At the GGA-PBEsol level, triclinic ordered MgSi0.5Ge0.5O3 (space group P1) (-1.5% [001] uniaxial strain) (remark: doubtful: it relaxed to a cell whose proportions differ from the given one's by over 8%) shows a cell volume per atom of 10.8 A^3/atom.
According to MACE-MPA-0 (machine-learned potential), Ti3GeN2 (space group P63/mmc) has a cell volume per atom of 11.8 A^3/atom.
According to HSE, tetragonal ordered Cs0.5K0.5CuC2 (space group P4/mmm) (ε_biax = +0.5% in the (001) plane) has a cell volume per atom of 26.9 A^3/atom.
At the GGA-PBEsol level, monoclinic Ti2NbTe4 (space group C2/m) (ε_biax = +0.75% in the (001) plane) shows a cell volume per atom of 23.2 A^3/atom.
At the r²SCAN level, tetragonal SrMg2InGe (space group I4mm) (at 4.5 gigapascals) shows a cell volume per atom of 23.4 A^3/atom.
According to TPSS, MoSe3 (space group Imma) has a cell volume per atom of 23.0 A^3/atom.
According to GGA-PBEsol, orthorhombic ordered Ta1.5Nb0.5WAg (space group Pmm2) (at 6 gigapascals) has a cell volume per atom of 16.5 A^3/atom.
At the GGA-PBEsol level, cubic PdTaF6 (space group Fm-3m) shows a cell volume per atom of 19.5 A^3/atom.
At the EAM (force field) level, trigonal Mg2Cu (space group P-3m1) shows a cell volume per atom of 19.3 A^3/atom. In the lab, Mg2Cu (Fddd) shows a volume of 18.22 Å³/atom (diffraction).
At the EAM (force field) level, Ta3Co5 (space group Cmmm) (at 8 GPa) (remark: doubtful: it relaxed to a cell whose proportions differ from the given one's by over 8%) shows a cell volume per atom of 12.6 A^3/atom.
According to OFR2, tetragonal Zn3WN4 (space group I-42m) has a cell volume per atom of 12.1 A^3/atom.
At the GGA-PBEsol level, orthorhombic MgV2O4 (space group Cmcm) (remark: not the ground state) shows a cell volume per atom of 9.3 A^3/atom. Experiment gives MgV2O4 (Fd-3m) a volume of 10.66 Å³/atom (diffraction).
At the r2SCAN+D3(BJ) level, trigonal GaGeS3 (space group P-31m) shows a cell volume per atom of 20.5 A^3/atom.
According to DFT-LDA, orthorhombic ordered Hg0.75Zn0.25Te (space group Amm2) has a cell volume per atom of 32.2 A^3/atom.
According to HISS+SOC, hexagonal Ti6Ge2Pt (space group P-62m) has a cell volume per atom of 16.0 A^3/atom.
According to r²SCAN, rhombohedral Mn2NiMoO6 (space group R3) (at 8 gigapascals) (remark: doubtful) has a cell volume per atom of 9.9 A^3/atom.
According to r²SCAN, monoclinic Mn3NiAl4 (space group C2/m) has a cell volume per atom of 13.3 A^3/atom.
According to HSE, orthorhombic TiNbRu2Co2 (space group Imm2) has a cell volume per atom of 13.5 A^3/atom.
According to PET-OMAD-S (machine-learned potential), monoclinic Ge6S3Se2Te (space group Cm) (ε_biax = +2.4% in the (001) plane) has a cell volume per atom of 22.3 A^3/atom.
At the GGA-PBEsol level, orthorhombic ordered BeHg0.5Zn0.5Se0.5Te1.5 (space group Pmm2) shows a cell volume per atom of 25.0 A^3/atom.
According to HSEsol, MoNi3 (space group R-3m) has a cell volume per atom of 11.9 A^3/atom. Experiment gives MoNi3 (Pmmn) a volume of 11.90 Å³/atom (diffraction).
According to SevenNet-l3i5 (machine-learned potential), orthorhombic La6SnPb2 (space group Amm2) (remark: doubtful) has a cell volume per atom of 34.5 A^3/atom.
According to rev-vdW-DF2, hexagonal AlB3N2As2 (space group P-6m2) has a cell volume per atom of 15.0 A^3/atom.
According to mBEEF, Mn4HgO5 (space group I4/m) (spins ferromagnetic) has a cell volume per atom of 12.1 A^3/atom.
According to CHGNet 0.3.0 (machine-learned potential), hexagonal La2O2S (space group P-3m1) has a cell volume per atom of 19.9 A^3/atom. Measurements on it find a volume of 19.70 Å³/atom (diffraction).
According to r²SCAN, trigonal BaTiV2O8 (space group P-3m1) has a cell volume per atom of 15.6 A^3/atom.
At the GGA-PBEsol level, tetragonal SrNiSn3 (space group I4mm) shows a cell volume per atom of 23.9 A^3/atom. Measurements on it find a volume of 24.44 Å³/atom (diffraction).
At the r²SCAN level, alpha-Ti3C2Si shows a cell volume per atom of 12.0 A^3/atom. When Ti3C2Si (P63/mmc) is measured, the volume is 11.96 Å³/atom (diffraction).
At the GGA-PBEsol level, monoclinic ordered Mg0.5Zn0.5Pb2SnSe2S2 (space group Pm) (at 8 gigapascals) shows a cell volume per atom of 21.7 A^3/atom.
According to GGA-PBEsol, BaSr2MgTe4 (space group P-1) has a cell volume per atom of 35.0 A^3/atom.
According to LCBOP (force field), M-carbon (C) has a cell volume per atom of 6.0 A^3/atom. When C (Fd-3m) is measured, the volume is 5.67 Å³/atom (293 K, diffraction).
According to r²SCAN, triclinic ordered AgTlS1.5Te0.25Se0.25 (space group P1) (+2.4% [001] uniaxial strain) has a cell volume per atom of 27.3 A^3/atom.